Calculated properties

Sr$_{2}$ZrRuO$_{6}$ (C2/m, no. 12), -1.6% uniaxial strain along [001]; SevenNet-0 (machine-learned potential); mean atomic volume 13.4 Å³/atom
GeSi5 (Pmma), at 4.5 GPa; SevenNet-0 (machine-learned potential); mean atomic volume 19.9 Å³/atom
AuMnSb (I-4m2); DFT (r2SCAN); mean atomic volume 22.0 Å³/atom; vs experimental value: AuMnSb (F-43m): volume = 21.58 Å³/atom (diffraction)
wurtzite InSb (P63mc); BLYP; mean atomic volume 39.2 Å³/atom; vs experimental value: InSb (F-43m): volume = 33.85 Å³/atom (diffraction)
B1 yttrium arsenide; DFT (PBE); mean atomic volume 24.7 Å³/atom; vs experimental value: volume = 24.21 Å³/atom (diffraction)
Li2TaNbS6 (R3); PET-OMat-S (machine-learned potential); mean atomic volume 19.7 Å³/atom
WCoGe (P-62m, no. 189); DFT (PBEsol); mean atomic volume 13.2 Å³/atom
Ta$_{2}$NbCN$_{2}$ (Pm, no. 6), +2.25% uniaxial strain along [010]; DFT (PBE); mean atomic volume 12.0 Å³/atom